{"formula": "monoclinic Ni3PtGe4", "sg": "Pm, #6", "xc": "PET-OMat-S (machine-learned potential)", "remark": "without LO-TO splitting", "highest phonon wavenumber at q = 0 (without LO–TO splitting) [cm-1]": 266}
{"formula": "GeSiC2", "sg": "R3m", "case": "at 4.5 GPa", "xc": "GFN1-xTB (tight binding)", "mean atomic volume [Å³/atom]": 12.3}
{"formula": "orthorhombic BiSbSe3", "sg": "Pmc2_1, #26", "xc": "DFT-PBE", "direction-averaged hole mass mh (harmonic mean) [m_0]": 0.394}
{"formula": "hexagonal Ga2CuAuO4", "sg": "P-6m2, #187", "case": "at p = 6 GPa", "xc": "DFT (LDA)", "calculated band gap [eV]": 0.33}
{"formula": "cubic Hf4CN3", "sg": "Pm-3m, #221", "xc": "TPSS", "D(E) averaged from about 0.2 eV below to about 0.2 eV above EF [states/eV per atom]": 0.257}
{"formula": "orthorhombic barium titanate", "sg": "Amm2, #38", "case": "-0.8% equibiaxial strain in (001)", "xc": "DFT-HSE06", "calculated lowest direct band-gap energy E_dir [eV]": 3.818, "measured": "unstrained BaTiO3 (P4mm): smallest direct gap 3.05 eV (298 K, optical absorption)"}
{"formula": "TlBr", "sg": "F-43m", "case": "on the lattice of TlCl", "xc": "revPBE", "effective mass of electrons [m_0]": 0.67, "measured": "unstrained TlBr (CsCl structure, Pm-3m): electron mass 0.525 m_e (polaron mass, R point)"}
{"formula": "ScReC2", "sg": "P63/mmc", "xc": "DFT-PBEsol", "formation energy per atom [eV/atom]": -0.41}
{"formula": "monoclinic yttrium niobate", "sg": "P2_1/c, #14", "xc": "DFT-PBE", "remark": "doubtful", "effective mass of electrons [m_0]": 0.70}
{"formula": "wurtzite aluminum antimonide", "xc": "AM05", "mean atomic volume [Å³/atom]": 29.5, "measured": "AlSb (F-43m): volume 28.86 Å³/atom (diffraction)"}
{"formula": "orthorhombic CuCaOSe", "sg": "Cmcm, #63", "xc": "DFT-PBEsol", "remark": "doubtful: it includes the strain energy of another functional's geometry", "formation energy per atom [eV/atom]": -1.36}
{"formula": "trigonal ordered W0.25Mo0.75S0.75Se1.25", "sg": "P3m1, #156", "case": "-3% equibiaxial strain in (0001)", "xc": "PBE+D3(BJ)", "calculated lowest direct band-gap energy E_dir [eV]": 1.422}
{"formula": "rhombohedral Ta2AgLiO6", "sg": "R3, #146", "case": "-1.5% equibiaxial strain in (0001)", "xc": "DFT-PBEsol", "mean atomic volume [Å³/atom]": 11.2}
{"formula": "α-hafnium", "xc": "DFT-r2SCAN", "mean atomic volume [Å³/atom]": 22.5, "measured": "volume 22.35 Å³/atom (diffraction)"}
{"formula": "filled skutterudite Os4LaSb12", "xc": "DFT-r2SCAN", "unit-cell edge length a [angstrom]": 9.367, "calculated density [g/cm^3]": 9.540, "average nearest-neighbour interatomic distance [angstrom]": 2.689, "d_min(Os–first shell) [angstrom]": 2.638, "distance from osmium to the furthest atom in its first coordination sphere [angstrom]": 2.638, "measured": "a = 9.303 Å (filled skutterudite)"}
{"formula": "monoclinic ordered Ga2.5Al0.5NP2", "sg": "Cm, #8", "xc": "HSE06@PBE", "calculated band gap [eV]": 1.09}